DFT results

Task: estimate the r2SCAN result for Cs3VTe4 in I-43m.
Answer: formation enthalpy -0.9 eV/atom

Task: estimate the HSE06 result for In3AsS3 in Cm, no. 8 (under biaxial strain of -0.75% in the (010) plane).
Answer: calculated direct band gap 1.389 eV, strain energy 0.738 meV per atom and mean biaxial stress (tension positive) -0.512 GPa

Q: What does MS-B86bl give for Sc2Te in P63mc?
A: The cell volume per atom is 27 Å³ per atom.

Q: What does LDA give for Ba2CoPtN in P4/mmm, no. 123 (under 6 GPa pressure)?
A: The magnetization M is 0.0 Bohr magnetons per atom.

Q: What does rev-vdW-DF2 give for SbNO2H6 in Cmmm?
A: The DOS near EF (about ±0.2 eV) is 0.670 states/eV per atom.

Task: estimate the r2SCAN result for CaLaAgSSe2 in Cmcm, no. 63.
Answer: bulk modulus B0 50 GPa

Task: estimate the SevenNet-0 (machine-learned potential) result for BaEu4Y4 in I4/mmm.
Answer: cell volume per atom 39 Å³ per atom

Q: What does B3LYP give for TaNb2VO10 in Cm, no. 8 (under 8 GPa pressure)?
A: The calculated direct band gap is 3.220 eV.

Q: What does rev-vdW-DF2 give for NaSn2As2 in R-3m, no. 166 (+1.5% strain along the [1-100] axis, no transverse cell relaxation)?
A: The DOS near EF (about ±0.2 eV) is 0.344 states/eV per atom.

Task: estimate the r2SCAN result for PtPdSi2 in P21/m (+3.6% biaxial strain in the (010) plane, other dimensions held).
Answer: DOS near EF (about ±0.2 eV) 0.264 states/eV per atom and mean biaxial stress (tension positive) 11.44 GPa

Q: What does LDA give for Pb2LiCuS2F2 in P-4m2, no. 115 (-3.6% equibiaxial strain in (001), other strain components zero)?
A: The calculated direct band gap is 1.467 eV.

Task: estimate the PBEsol result for PbSnSeTe in P4mm, no. 99 (uniaxial strain ∥ [001]: -1.5%).
Answer: average Poisson strain 0.082 %

Task: estimate the PET-OMAD-S+D3(BJ) (machine-learned potential) result for Li2InGaSe2Te2 in P1.
Answer: cell volume per atom 26 Å³ per atom

Q: What does PBEsol give for BaNbSb2O8 in P-3m1, no. 164?
A: The cell volume per atom is 18 Å³ per atom.

Q: What does SevenNet-l3i5 (machine-learned potential) give for La4ScSbSe2 in P2/m, no. 10 (remark: doubtful: it relaxed to a cell whose proportions differ from the given one's by over 8%)?
A: The wavenumber of the lowest-lying optical phonon at the Brillouin zone centre (negative if imaginary) is -76.67 cm⁻¹.

Task: estimate the r2SCAN result for IrAl8 in I4/mmm (-2.25% biaxial strain in the (110) plane).
Answer: strain perpendicular to the (110) plane 1.591 %

Task: estimate the PBEsol result for Cs3Ag2I in P4/mmm.
Answer: calculated direct band gap 0.848 eV

Task: estimate the mTASK result for SrPb2SnTe3S in Pm, no. 6 (using the CaPb2SnTe3S cell parameters).
Answer: hole effective mass mh* harmonically averaged over directions 0.139 m0

Q: What does SCAN+rVV10 give for Fe5Pt3 in I4/mmm, no. 139?
A: The DOS near EF (about ±0.2 eV) is 0.796 states/eV per atom, the spin polarisation of the electronic states near the Fermi level is -65.51 % and the maximum site-projected spin moment is 3.153 μ_B.

Q: What does PBEsol give for Fe6CN2 in P-31m (at 15 GPa)?
A: The DOS near EF (about ±0.2 eV) is 1.081 states/eV per atom, the spin polarisation of the electronic states near the Fermi level is -41.25 %, the maximum site-projected spin moment is 1.226 μ_B, the MAE per atom (> 0 for easy axis) is -0.040 meV per atom, the uniaxial magnetocrystalline anisotropy constant Ku (positive for easy axis) is -0.749 MJ/m³ and the atomic orbital magnetic moment (most magnetic element) is 0.012 μ_B.

Task: estimate the PET-OMAD-S (machine-learned potential) result for Ga3Al5N7P in P3m1, no. 156.
Answer: cell volume per atom 12 Å³ per atom

Task: estimate the HSE06 result for PtAsS in P2_13, no. 198.
Answer: cell volume per atom 18 Å³ per atom

Task: estimate the EV93 result for C4H10N2O4 in P212121 (-1.5% biaxial strain in the (001) plane, other dimensions held).
Answer: hole effective mass mh* harmonically averaged over directions 4.904 m0

Q: What does PET-OMat-S (machine-learned potential) give for Ni3In2 in P-3m1, no. 164?
A: The cell volume per atom is 16 Å³ per atom.

Task: estimate the PBEsol result for RbAlP in C2/m, no. 12 (uniaxial strain ∥ [010]: -1.6%).
Answer: me* 0.43 m0

Q: What does SevenNet-l3i5 (machine-learned potential) give for Hf3Fe2Ni in I4/mmm, no. 139?
A: The formation enthalpy is -0.4 eV/atom.

Task: estimate the HSE06 result for Ba4Ti3O10 in I4/mmm, no. 139.
Answer: calculated direct band gap 3.314 eV

Task: estimate the HSE06 result for lithium hexafluoroplumbate(IV) in R3, no. 146.
Answer: cell volume per atom 13 Å³ per atom

Q: What does r2SCAN give for CrPd3 in I4/mmm, no. 139 (under 7.5 GPa pressure)?
A: The a-axis length is 3.868 Å, the c lattice constant is 15.25 Å, the mass per unit volume is 10.81 g/cm³, the mean nearest-neighbour distance is 2.709 Å, the shortest Cr–X distance (X in the first shell) is 2.709 Å and the maximum distance from Cr to its first-shell neighbors is 2.735 Å.

Q: What does MACE-MPA-0 (machine-learned potential) give for potassium hexachlorotantalate(IV) in Fm-3m, no. 225?
A: The formation enthalpy is -1.8 eV/atom.
Experimentally, it has a formation enthalpy of -1684 kJ/mol (powder, 298.15 K, National Bureau of Standards evaluation of thermochemical measurements).

Q: What does r2SCAN give for cesium hexachlororhenate(IV) in Fm-3m, no. 225?
A: The magnetization M is 0.3 Bohr magnetons per atom.

Task: estimate the PBEsol+D3(BJ) result for Li2HgSiSe4 in Ama2, no. 40 (remark: doubtful: it includes the strain energy of another functional's geometry).
Answer: formation enthalpy -0.7 eV/atom